Computed values

compound	symmetry	case	method	remark	largest single-site spin moment (m_max) [Bohr magnetons]	measured
Li2MoOF5	Cm, No. 8	neutral V_F center (site 2 of 3), cell size N_atoms = 27	DFT-r2SCAN	doubtful: differences from other cells or methods may come from unequal k-meshes, smearings or other settings	0.923	-
Cd11InHg4Zn8S24	P3m1, No. 156	-	DFT-PBEsol	doubtful: the moment doesn't fit the electron count, so bands are partly filled on this k-mesh	0.069	-
MnPd4Al5(110) surface	P4/mmm, No. 123	4.3 Å thick film	DFT-HSE06	-	4.288	-
triclinic CuWO4	P-1	-	AM05	not the ground state; doubtful	0.067	ordered moment 0.67 μB (for Cu)
Sr3Cr2O8	R-3m, No. 166	neutral N_i center, cell size N_atoms = 26	DFT (LDA)	doubtful: differences from other cells or methods may come from unequal k-meshes, smearings or other settings	0.000	-
Fe2P2O7	C2/m, No. 12	-	MVS	-	3.701	-
Fe2ZrO5	Cmcm	-	WC	-	3.861	-
NpO2	Fm-3m	(110) surface, 9.4 Å film	DFT-r2SCAN	-	3.044	-